RuTiO4 [Cmmm] was studied in MACE-MPA-0 (machine-learned potential), where its heat of formation equals -2.07 eV per atom.

Within PBE+U, orthorhombic Sr2CaCr2O7 [Cmcm] is found to have a heat of formation of -2.69 eV per atom.

rhombohedral PbZnSSe [R3m] was studied in r²SCAN+SOC, where its heat of formation equals -0.58 eV per atom.

Within PBEsol, tetragonal ordered Sc0.5Al0.5N [P4/mmm] is found to have a heat of formation of -1.54 eV per atom.

cubic VPtSi [F-43m] was studied in PBEsol, where its heat of formation equals -0.45 eV per atom.

Within PBEsol, CsCl-type ScPd is found to have a heat of formation of -0.89 eV per atom. In experiments on ScPd (Pm-3m), the formation enthalpy is -178.6 kJ/mol (powder, direct synthesis calorimetry).

Within PBEsol, CuPt-ordered InP0.5As0.5 is found to have a heat of formation of -0.19 eV per atom.

trigonal Cu3S2Se [P3m1] was studied in PET-MAD-S 1.6 (machine-learned potential), where its heat of formation equals -0.26 eV per atom.

BiAl3O6 [Cm] was studied in PBEsol (remark: doubtful: it includes the strain energy of another functional's geometry), where its heat of formation equals -2.39 eV per atom.

zinc-blende niobium mononitride was studied in PBE (remark: doubtful: it includes the strain energy of another functional's geometry), where its heat of formation equals -0.74 eV per atom. When NbN (hexagonal) is measured, the formation enthalpy is -56.8 kcal/mol.

L10 NiPt (spins ferromagnetic) was studied in RPBE, where its heat of formation equals -0.11 eV per atom. Measurements on Pt0.5Ni0.5 (alloy, Fm-3m) find a formation enthalpy of -9.264 kJ/mol, or -0.09601 eV/atom (298 K, solid solution, from solid Pt and Ni).

Within MS2, tetragonal Pb2CGe [P-4m2] (remark: doubtful: it includes the strain energy of another functional's geometry) is found to have a heat of formation of 1.03 eV per atom.